DFT results

[GW (G₀W₀@r²SCAN)] orthorhombic HgAlPSe [Pca21, #29], start: r²SCAN: calculated band gap = 2.30 eV
[HSE06 hybrid DFT] cubic Cs4Na2La2H3F9 [Pm-3m, #221]: calculated band gap = 4.25 eV
[r2SCAN meta-GGA] trigonal CaBeAlPN4 [P31, #144]: calculated band gap = 4.09 eV
[r2SCAN meta-GGA] monoclinic Ni8OSe15 [Cm, #8]: calculated band gap = 0.11 eV
[DD-RSH-CAM with spin-orbit coupling] orthorhombic LiAl2TaW2N6 [Cmc21, #36]: calculated band gap = 1.05 eV
[HSE06 hybrid DFT] monoclinic LaAcGaN3 [C2/c, #15]: calculated band gap = 2.66 eV
[HSE06 hybrid DFT] tetragonal Hg8AlSbSi2Te16 [P-4, #81]: calculated band gap = 0.34 eV
[HSE06 hybrid DFT] orthorhombic ordered Ge0.125Si0.875 [Pmma, #51]: calculated band gap = 1.02 eV
[r²SCAN+U] monoclinic NaFeAs2O7 [P21/c, #14]: calculated band gap = 2.95 eV
[HSE06 hybrid DFT] monoclinic ordered HfTe0.5Se1.5 [C2/m, #12]: calculated band gap = 0.78 eV
[DD-r²SCANH with spin-orbit coupling] cubic ordered ZnTe0.75Se0.25 [P-43m, #215]: calculated band gap = 2.10 eV
[HSE06 hybrid DFT] orthorhombic YSc2AlO6 [Cmc21, #36]: calculated band gap = 6.07 eV
[HSE06 hybrid DFT] orthorhombic CuInTeS [I212121, #24]: calculated band gap = 0.81 eV
[HSE06 hybrid DFT] half-Heusler TiRhSb: calculated band gap = 1.48 eV
[HSE06 hybrid DFT] hexagonal BaSn3O4 [P-62c, #190]: calculated band gap = 2.56 eV
[DD-RSH-CAM with spin-orbit coupling] ScSbSe3 [C2/c]: calculated band gap = 1.49 eV
[HSE06 hybrid DFT] triclinic BiScO4 [P-1, #2]: calculated band gap = 2.44 eV
[QSGW] tetragonal MgSnAs2 [P-4m2, #115]: calculated band gap = 1.05 eV
[r²SCAN+rVV10] orthorhombic RbKBeSiSe4 [F222, #22]: calculated band gap = 3.02 eV
[r2SCAN meta-GGA] rhombohedral BeGaAlO4 [R-3, #148]: calculated band gap = 4.55 eV
[HSE06 hybrid DFT] Ga3AlO6 [P-1]: calculated band gap = 4.63 eV [measured: Al0.5Ga1.5O3 (alloy, monoclinic beta, C2/m): band gap = 5.15 eV (film, XPS energy loss onset)]
[HSE06 hybrid DFT] cubic ordered InAs0.75P0.25 [P-43m, #215]: calculated band gap = 0.65 eV
[HSE06 hybrid DFT] orthorhombic NaMg2InTe4 [Pmn21, #31]: calculated band gap = 2.69 eV
[r²SCAN+rVV10] orthorhombic Li2CdS2 [Pna21, #33]: calculated band gap = 2.64 eV
[HSE06 hybrid DFT] monoclinic Mg3Mn(BF4)8 [C2/m, #12]: calculated band gap = 7.27 eV
[HSE06 hybrid DFT] trigonal SrMg2F6 [P-31m, #162]: calculated band gap = 9.38 eV
[r²SCAN+rVV10] trigonal NaInSn3Se2S6 [P-3m1, #164]: calculated band gap = 1.49 eV
[HSE06 hybrid DFT] OsTeS [Pbca]: calculated band gap = 0.87 eV
[HSE06 hybrid DFT] N-Nb2O5: calculated band gap = 3.04 eV [measured: Nb2O5 (U3O8 type): band gap = 3.3 eV]
[r²SCAN+rVV10] orthorhombic CaTbGaTe4 [Pnma, #62] (remark: 4f levels left out): calculated band gap = 1.24 eV
[HSEsol] monoclinic Tl2GeO3 [C2/c, #15]: calculated band gap = 2.38 eV
[HSE06 hybrid DFT] hexagonal RhBO3 [P-62c, #190]: calculated band gap = 2.90 eV